Computed values

| Crystal | Space group | Case | Theory | Remark | Result | expt. |
|---|---|---|---|---|---|---|
| cubic titanium orthosilicate (TiSiO₄) | F4̄3m, #216 | started as I-4 | rigid-ion Morse (force field) | - | volume 20.0 Å³/atom | - |
| orthorhombic K₂AgTaS₄ | Fddd, #70 | - | HSE06@PBE | - | calculated band gap 3.63 eV | - |
| monoclinic Ge₃Si₅C₄ | Pm, #6 | at 10 GPa | PBE | - | longest distance from Si to its first shell of neighbours 2.525 Å; change in volume -7.289 % | - |
| hexagonal Co₄InTl | P6̄m2, #187 | at 2 GPa | PBE | - | calculated band gap 0.00 eV | - |
| monoclinic Zr₃Nb₂Cr₃N₈ | Pm, #6 | - | MACE-MPA-0 (machine-learned potential) | - | bulk modulus 225 GPa | - |
| rhombohedral TiRuO₃ | R3c, #161 | - | LAK | doubtful: it includes the strain energy of another functional's geometry | formation energy -2.34 eV/atom | - |
| rhombohedral ScInN₂ | R3̄m, #166 | +3.6% biaxial strain in the (0001) plane | r2SCAN0 | - | calculated band gap 3.90 eV | - |
| GaN | P63/mmc | - | GW (G₀W₀@PBE) | - | calculated band gap 2.23 eV | GaN (phase not stated): band gap = 3.4 eV (direct, approximate) |
| monoclinic ZnMnTe₂ | Cm, #8 | - | PBE+U | - | hole mass (harmonic mean over directions) 0.306 m_e; largest spin moment on one atom 4.550 μB | - |
| tetragonal Nb₅As₄ | I4/m, #87 | - | AM05 | - | formation energy -0.65 eV/atom | - |
| rhombohedral Cu₂Sc₃GaO₈ | R3̄m, #166 | -1.5% biaxial strain in the (11-20) plane | PBE | doubtful | density of states within about 0.4 eV of the Fermi level 0.487 states/eV per atom; spin polarisation near the Fermi level -78.34 % | - |
| tetragonal GaCo₆InN₂ | P4/mmm, #123 | - | PBEsol | - | density 8.991 g/cm³; mean distance to the nearest neighbour 2.018 Å; lattice constant a 3.736 Å; lattice constant c 7.490 Å; mean distance from the Ga site to its 12 nearest neighbours 2.590 Å | - |
| hexagonal-diamond germanium | P6₃/mmc, #194 | +2.4% biaxial strain in the (0001) plane, other dimensions held | LDA | - | energy relative to the unstrained cell 13.81 meV/atom; mean in-plane stress, positive in tension 4.010 GPa | - |
| trigonal niobium hemicarbide (Nb₂C) | P3̄m1, #164 | - | PBE | - | density of states within about 0.2 eV of the Fermi level 0.459 states/eV per atom | - |
| β-trigermanium tetranitride | - | started as P63/m | MACE-MPA-0 (machine-learned potential) | - | formation energy -0.11 eV/atom | Ge3N4 (phase not stated): formation enthalpy = -67 kJ/mol (298 K) |
| YInN2 | C2/m | -2% uniaxial strain along [100] | MACE-MPA-0 (machine-learned potential) | - | volume 13.8 Å³/atom | - |
| WC-type tantalum(III) nitride | - | -4.5% biaxial strain in the (0001) plane | PBE | - | volume 10.0 Å³/atom | unstrained TaN (P-6m2): volume = 10.78 Å³/atom (diffraction) |
| Co9Cu5 | P3m1 | -1.6% biaxial strain in the (0001) plane | PBEsol | - | lattice constant a 2.427 Å; lattice constant c 28.80 Å; density 9.591 g/cm³; mean distance to the nearest neighbour 2.419 Å; shortest distance from Cu to its first shell of neighbours 2.427 Å; longest distance from Cu to its first shell of neighbours 2.540 Å | - |
| monoclinic Mg₁₀TlIn | C2, #5 | - | PET-MAD-S 1.6 (machine-learned potential) | - | volume 22.7 Å³/atom | - |
| orthorhombic PtCu₃Al₈ | C222, #21 | -3% biaxial strain in the (100) plane | PBEsol | - | calculated band gap 0.00 eV | - |
| trigonal LaAsIn₂O₆ | P3̄m1, #164 | - | WC | doubtful: it includes the strain energy of another functional's geometry | formation energy -1.81 eV/atom | - |
| spinel trihafnium tetranitride | - | - | PBEsol | doubtful | elastic constant C11 331.3 GPa | - |
| trigonal Al₄Te₂SeS | P3m1, #156 | -3% biaxial strain in the (0001) plane | PBE+D3(BJ) | without LO-TO splitting | highest zone-center phonon 465 cm-1 | - |
| monoclinic Ni₄Hg₃Si₃ | Pm, #6 | - | PBE | - | density of states within about 0.2 eV of the Fermi level 0.294 states/eV per atom | - |
| cubic TiMoCo₄ | F4̄3m, #216 | +1.5% uniaxial strain along [111] | MACE-MPA-0 (machine-learned potential) | - | volume 12.3 Å³/atom | - |
| cubic Zr₃Ni₃Sb₄ | I4̄3d, #220 | at 5 GPa | PET-OMAD-S (machine-learned potential) | - | volume 17.7 Å³/atom | Zr3Ni3Sb4 (I-43d) at ambient pressure: volume = 18.60 Å³/atom (295 K, diffraction) |
| Sn2TaNb3Ge4Sb2 | I4mm | - | PBEsol | - | formation energy -0.33 eV/atom | - |
| trigonal HgSiCS | P3m1, #156 | - | r2SCAN | doubtful | electron effective mass 0.28 m_e | - |
| orthorhombic elemental tin (Sn) | Cmmm, #65 | - | PBEsol | - | volume 27.9 Å³/atom | Sn (I41/amd): volume = 27.06 Å³/atom (298 K, diffraction) |
| tetragonal NbZrSi₂O₈ | P4̄m2, #115 | - | PBEsol | - | density 5.171 g/cm³; mean distance to the nearest neighbour 1.886 Å; lattice constant a 3.350 Å; lattice constant c 10.54 Å; mean distance from the Si site to its 4 nearest neighbours 1.848 Å | - |
| orthorhombic ferrous telluride (FeTe) | Cmme, #67 | +1.2% biaxial strain in the (001) plane | rev-vdW-DF2 | - | volume 22.2 Å³/atom | unstrained FeTe (P63/mmc): volume = 17.67 Å³/atom (diffraction) |
| TiF2Cl2 | Cmmm | +1% biaxial strain in the (010) plane, other dimensions held | LDA | doubtful | hole mass (harmonic mean over directions) 1.457 m_e | - |